Within PBE, Eu2P3Zn2 [C2/m, No. 12] is found to have a magnetic moment per atom of 1.99 μB/atom.
Within r2SCAN, GeNaO5P [Pna21, No. 33] is found to have a V/N of 11.9 Å3/atom.
Within r2SCAN, As2MgSi [P21, No. 4] is found to have a heat of formation of -0.41 eV/atom.
Within PBE, TaNiB [Pnma] is found to have an incompressibility of 273 GPa.
Within r²SCAN+rVV10, Hg4OF2 [Cc] is found to have a V/N of 18.7 Å3/atom.
Cu3Rh4O8 [R-3m] was studied in r2SCAN, where its density equals 6.48 g/cc, its decomposition energy ΔEd (compound minus competing phases) equals 54 meV atom⁻¹, its E_coh per atom equals 4.52 eV/atom and its density of states at the Fermi energy equals 0.11 per eV per atom.
Within r²SCAN+rVV10, GeAs4Te5 [P3m1] is found to have a V/N of 27.6 Å3/atom.
Within r2SCAN, BiCs2F6Rb [Fm-3m, No. 225] is found to have an incompressibility of 29 GPa.
Ge2Li4N6Sr3 [C2/m, No. 12] was studied in PBE, where its V/N equals 13.2 Å3/atom. Experimentally, it has a volume of 12.94 Å³/atom (diffraction).
Within r²SCAN+U, Cr4F12K3 [R-3, No. 148] is found to have a heat of formation of -2.92 eV/atom.
Within HSE06, Cs3Bi [Fm-3m] is found to have a theoretical band gap Eg of 0.80 eV. In the lab, Cs3Bi (Fm-3m) shows a band gap of 0.55 eV (β).
Within r2SCAN, Th3PaO8 [Pm-3m] (remark: the magnetic order is undecided) is found to have a largest atom-resolved magnetic moment of 0.75 μ_B, a magnetisation μ0M of 0.07 T and an energy change from FM to the most stable non-FM ordering of 1 meV per magnetic atom.